Within PET-OMat-S (machine-learned potential), Ba3Te2O9 (space group R-3m) is found to have an atomic volume of 15.2 Å³ per atom. Measurements on Ba3Te2O9 (P63/mmc) find a volume of 15.19 Å³/atom (diffraction).
MnRhCoGe (space group F-43m, no. 216) (uniaxial strain ε = +2% along [111]) was studied in PBEsol, where its lattice parameter a equals 5.866 Å, its calculated density equals 9.529 g cm⁻³, its average nearest-neighbor distance equals 2.522 Å, its shortest Ge nearest-neighbour distance equals 2.517 Å, its d_max from Ge to its first coordination shell equals 2.608 Å and its mean ε_trans equals -0.561 %. As measured, MnRhCoGe (LiMgPdSn-type (Y-type) cubic Heusler, F-43m) has a = 5.89 Å (300 K, powder XRD).
Within r2SCAN+D3(BJ), PdNb2S6 (space group C2/m, no. 12) (+2.4% equibiaxial strain in (010)) is found to have a density of electronic states g(E) within roughly 0.2 eV on either side of the Fermi level of 0.153 states/eV per atom, an E(ε) − E(0) of 8.093 meV/atom and a mean in-plane stress (negative in compression) of 2.660 GPa.
FePt3Pd12 (space group P4/mmm, no. 123) (at a pressure of 10 GPa) was studied in SOGGA11, where its net spin moment equals 0.32 μB/atom.
Within PBEsol, SnSiO3 (space group Cmcm, no. 63) is found to have a lowest optical-branch frequency at the BZ center (negative for an imaginary mode) of 62.36 cm-1, an E_onset (α = 10 μm⁻¹) of 0.225 eV, a power reflection coefficient at 589 nm of 8.622 %, a refractive index at 589 nm of 1.804, an extinction coefficient κ (λ = 589 nm) of 0.184 and a refractive index at 193 nm of 2.163.
Ca2Ir2Al (space group Immm, no. 71) (uniaxial strain ε = +1.5% along [001]) was studied in r2SCAN, where its lattice parameter a equals 3.947 Å, its b equals 5.694 Å, its lattice parameter c equals 9.206 Å, its calculated density equals 7.891 g cm⁻³, its average nearest-neighbor distance equals 2.711 Å and its shortest Ir nearest-neighbour distance equals 2.507 Å.
CuSn2Te3 (space group Immm, no. 71) (uniaxial strain ε = +2.4% along [100]) was studied in PBEsol, where its calculated band gap equals 0.00 eV.
Within LDA, PbTi2SnO6 (space group Fm-3m) (at 8 GPa) is found to have a calculated band gap of 1.14 eV.
NbMn8Fe3 (space group P3m1) was studied in SevenNet-0 (machine-learned potential), where its lowest optical-branch frequency at the BZ center (negative for an imaginary mode) equals 57.82 cm-1.
C10H10Cl2HgN6O2 (space group P-1, no. 2) was studied in HSE06+D3, where its d_max from N to its first coordination shell equals 1.331 Å.
Ag2CaSiSSe3 (space group Cm, no. 8) was studied in r2SCAN, where its lowest optical-branch frequency at the BZ center (negative for an imaginary mode) equals 15.64 cm-1.
Fe2InSi (space group P4/mmm) was studied in HSE06 (remark: doubtful: the cell isn't fully relaxed), where its calculated band gap equals 0.00 eV.